Computed values

1. In5GaAl2N8 [Cm], -3.6% biaxial strain in the (001) plane: r2SCAN meta-GGA average electron effective mass 0.14 m₀
2. Ru2IrNi [P2/m, #10], under 5 GPa: r2SCAN meta-GGA N(E) within ~0.2 eV of EF 1.145 states/eV per atom, mean Fermi velocity ⟨vF⟩ 4.110 10⁵ m/s
3. TmAgGe [P-62m], -3% biaxial strain in the (0001) plane: MACE-MPA-0 (machine-learned potential) volume 20 Å³/atom
4. C3Si [P3m1]: DFT (PBE) min. optical phonon freq. at Γ (imag. as negative) 324.8 cm-1
5. alpha-CsCl [Pm-3m, #221]: DFT-LDA volume 31 Å³/atom; vs expt.: volume = 35.04 Å³/atom (diffraction)
6. GeTiO3 [Pm-3m]: MACE-MPA-0 (machine-learned potential) min. optical phonon freq. at Γ (imag. as negative) -269.6 cm-1
7. Au3In2 [P-3m1, #164], under biaxial strain of +1% in the (0001) plane: MACE-MPA-0 (machine-learned potential) strain energy Es 1.382 meV/atom, average in-plane normal stress (+ tensile, − compressive) 1.006 GPa
8. LaLuO3 [P3m1, #156]: DFT (PBEsol) theoretical smallest direct gap 4.335 eV; vs expt.: LaLuO3 (perovskite, Pnma): optical gap = 5.6 eV
9. Ir2PtNiSi4 [Amm2, #38], under biaxial strain of -1.2% in the (010) plane: DFT (PBE) N(E) within ~0.2 eV of EF 0.311 states/eV per atom
10. fcc Mo: r2SCAN meta-GGA volume 16 Å³/atom; vs expt.: Mo (Im-3m): volume = 15.59 Å³/atom (diffraction)
11. MoTe2, 2D sheet, +1.6% in-plane uniaxial strain perpendicular to the shortest lattice vector: DFT (PBE) VBM depth below vacuum 4.9 eV
12. ordered SbP0.5As1.5Ga [R3m, #160]: DFT-LDA N(E) within ~0.2 eV of EF 0.282 states/eV per atom
13. Pt2ZnCoO4 [P2/m, #10], under biaxial strain of -2% in the (100) plane: DFT (PBEsol) N(E) within ~0.2 eV of EF 0.587 states/eV per atom, strain energy Es 11.62 meV/atom, average in-plane normal stress (+ tensile, − compressive) -8.679 GPa
14. VSi [Amm2, #38]: DFT (PBE) heat of formation -0.4 eV atom⁻¹
15. TiPdSi2 [P2_1/m, #11], under 9 GPa: DFT (PBEsol) lattice parameter a 4.808 Å, b-axis length 3.501 Å, unit-cell parameter c 6.616 Å, crystallographic density Dx 6.284 g/cm^3, mean nearest-neighbour (NN) spacing 2.385 Å, smallest first-neighbour distance of titanium 2.506 Å
16. TaMoN2 [R-3m, #166]: r2SCAN meta-GGA heat of formation -0.6 eV atom⁻¹